We ran a thermal average over PBEsol's bands (fitted to HSE06's, with spin-orbit coupling) on zinc-blende boron monophosphide (carriers: holes) and found that its holes' conductivity mass on HSE06's bands is 0.440 mₑ. When Cs2SeI6 (Fm-3m) is calculated with r2SCAN+rVV10, the net magnetic moment is 0.00 μB/atom. We ran GGA-PBE on Hf2Ru3Sb2 (R3m) and found that its volume is 18.4 Å³/atom. We ran r2SCAN+rVV10 on CsBaAs (P4/nmm) and found that its formation energy is -0.97 eV/atom. When Li5Sc3 (P4/mmm) is calculated with r2SCAN meta-GGA, the largest atomic moment is 0.66 μB, the magnetisation is 0.00 T, the size of the spin polarisation at Fermi level is 0.0 % and the lead of parallel spins over the best other order is -7.2 meV per magnetic atom. In experiments on MgCu2 (Fd-3m), the volume is 14.42 Å³/atom (diffraction). We ran r2SCAN meta-GGA on MgCu2 (Fd-3m) and found that its volume is 14.0 Å³/atom. When HfAl2 (Fd-3m) is calculated with phonons alone in r2SCAN, at 300 K, the mean free path of electrons at 300 K in r2SCAN is 26.5 nm. When Cs2SnGeBr6 (alloy, Pm-3m) is measured, the band gap is 1.9 eV (diffuse reflectance). We ran r2SCAN+rVV10 on Cs2SnGeBr6 (P21/m) and found that its theoretical band gap is 3.43 eV.